tetragonal Cs1 Hg1 O2 Rb1 (I4mm) by GGA-PBEsol (remark: doubtful) => conduction-band effective mass 0.80 m_e
tetragonal Al1 O4 Sr2 (I4/mmm) by TPSS (remark: doubtful: the average over energy may be far from the value at the Fermi level itself, and can even change the other way) => DOS near EF (about ±0.2 eV) 1.020 states/eV per atom
sulvanite Cu3NbS4 by GGA-PBEsol (remark: without LO-TO splitting) => highest-frequency Γ mode without LO–TO splitting 433 1/cm; vs experiment: highest zone-centre phonon 440 cm⁻¹ (infrared reflectivity)
LiIO3 (P63), +0.8% biaxial strain in the (0001) plane by PET-OMAD-S+D3(BJ) (machine-learned potential) => minimum optical phonon frequency ω_min at the Γ point (imaginary modes negative) 137.8 1/cm, direction-averaged lattice contribution to the thermal conductivity at 300 K 3.261 W/mK, lattice thermal conductivity perpendicular to the c axis at 300 K 2.908 W/mK, lattice thermal conductivity in the c direction at 300 K 3.967 W/mK, average κL at 300 K (isotopically pure) 3.266 W/mK; vs experiment: unstrained LiIO3 (P63): thermal conductivity 1.27 W/(m K) (in the basal plane, 300 K), thermal conductivity 0.65 W/(m K) (along c, 298 K)
tetragonal Hf3 Te2 (I4/mmm), +1.5% biaxial strain in the (001) plane, other dimensions held by r2SCAN+D3(BJ) (remark: without LO-TO splitting) => highest-frequency Γ mode without LO–TO splitting 177 1/cm
trigonal Ba1 Ge2 La1 Zn2 (P-3m1) by HSE06 => minimum optical phonon frequency ω_min at the Γ point (imaginary modes negative) 69.41 1/cm
rhombohedral C2 Mg1 O6 Pb1 (R-3) by GGA-PBEsol => Hill-averaged shear modulus GH 36.56 GPa, VRH Young's modulus 96.33 GPa, elastic stiffness constant C11 189.0 GPa, elastic stiffness constant C12 71.81 GPa, elastic stiffness constant C13 61.19 GPa
cubic Ba2 Ir1 O6 Zn1 (Fm-3m), at 6 GPa by AM05+U (remark: not the ground state) => DOS near EF (about ±0.2 eV) 0.547 states/eV per atom, spin polarization ratio near the Fermi energy 16.87 %, maximum local spin moment 1.002 μB
vacancy-ordered double perovskite Cs2ZrI6 by r²SCAN (remark: without LO-TO splitting) => highest-frequency Γ mode without LO–TO splitting 179 1/cm
rhombohedral Cs1 I6 Rb2 Y1 (R3) by SOGGA => atomic volume 52 Å³ per atom
orthorhombic Hg2 Mg1 Te3 (Imm2), at 4 GPa by HSE06 => unit-cell edge length a 4.519 Å, b-axis length 13.46 Å, c 6.310 Å, ρ 6.993 g/cm^3, ⟨dNN⟩ 2.729 Å, shortest bond length from Hg to its first coordination sphere 2.763 Å
tetragonal Mg1 N1 Sc1 Zr2 (P4/mmm), +2.4% biaxial strain in the (001) plane, other dimensions held by GGA-PBEsol => theoretical electronic band gap 0.0 eV
orthorhombic Co2 Y1 Zn3 (Cmmm) by r²SCAN => atomic volume 15 Å³ per atom
tetragonal Ge2 Nb1 Ti3 (I4mm) by PET-OMAD-S (machine-learned potential) => elastic stiffness constant C44 63.42 GPa, VRH Poisson's ratio 0.326, longitudinal acoustic velocity (polycrystalline average) 5.618 km/s, speed of sound (shear waves, polycrystal) 2.857 km/s, Debye temperature from elastic constants 379.2 K
orthorhombic Cu1 Pt1 W2 (Pmmm) by MACE-MPA-0 (machine-learned potential) => atomic volume 15 Å³ per atom
cubic Co1 Pd3 Si8 (Pm-3m) by SevenNet-0 (machine-learned potential) => B0 127 GPa
triclinic ZnC4H4SeS3 (P1) by PBE0-1/3 => theoretical smallest valence-to-conduction band gap at the same k-point 4.268 eV
monoclinic Al1 As3 Ga3 N1 (Pm), +1% biaxial strain in the (001) plane, other dimensions held by r²SCAN => E(ε) − E(0) 2.568 meV/atom, average in-plane stress (σxx + σyy)/2 (tensile > 0) 2.091 GPa
orthorhombic ordered Mg0.75Cd0.25O (Cmmm) by BEEF-vdW => minimum optical phonon frequency ω_min at the Γ point (imaginary modes negative) 146.8 1/cm
trigonal S1 Se5 Sn3 (P3m1) by LDA => enthalpy of formation -0.4 eV per atom
TiGeSi2O8 (Immm), -0.8% biaxial strain in the (001) plane by GGA-PBEsol (remark: without LO-TO splitting) => highest-frequency Γ mode without LO–TO splitting 892 1/cm
trigonal Mg2 Sb2 Sr1 (P-3m1) by GGA-PBEsol => atomic volume 30 Å³ per atom; vs experiment: volume 29.96 Å³/atom (diffraction)
Cu2InGaO4 (P-6m2) by GGA-PBEsol (remark: doubtful: two programs disagree under PBEsol) => hole conductivity effective mass (directional harmonic mean) 2.954 m_e
rhombohedral Ca1 O3 Sn1 (R3c) by HSE06 => enthalpy of formation -2.3 eV per atom
3R β-CuCNS (R3m) by HSE06 => theoretical electronic band gap 3.4 eV; vs experiment: band gap 3.6 eV (beta, hexagonal (rhombohedral), powder, UV-visible absorption)
tetragonal Al1 Ca2 Li1 O4 (I-42m) by MACE-MPA-0 (machine-learned potential) (remark: doubtful: it relaxed to a cell whose proportions differ from the given one's by over 8%) => minimum optical phonon frequency ω_min at the Γ point (imaginary modes negative) -31.76 1/cm
orthorhombic Ag1 C1 N1 S1 (Pnnm), -1.5% biaxial strain in the (001) plane by GGA-PBEsol => atomic volume 19 Å³ per atom; vs experiment: unstrained Ag1 C1 N1 S1 (Pnnm): volume 20.16 Å³/atom (diffraction)
triclinic Ge1 P3 Sb1 Si1 Zn2 (P1) by rev-vdW-DF2 => hole conductivity effective mass (directional harmonic mean) 0.193 m_e
orthorhombic Co2 Si4 V1 W1 Zr2 (C222) by HSE06 (remark: doubtful) => enthalpy of formation -0.5 eV per atom
tetragonal Ac1 Ag1 H1 P1 (P4/nmm) by GGA-PBEsol => DOS near EF (about ±0.2 eV) 0.029 states/eV per atom, Hill-averaged shear modulus GH 42.06 GPa, VRH Young's modulus 106.8 GPa, elastic stiffness constant C11 171.0 GPa, elastic stiffness constant C12 52.37 GPa, elastic stiffness constant C13 64.57 GPa
rhombohedral Ca1 Cd2 Se5 Zn2 (R3m) by r²SCAN => theoretical electronic band gap 1.3 eV
rhombohedral Al1 C2 O6 Rb1 (R-3) by LDA => atomic volume 12 Å³ per atom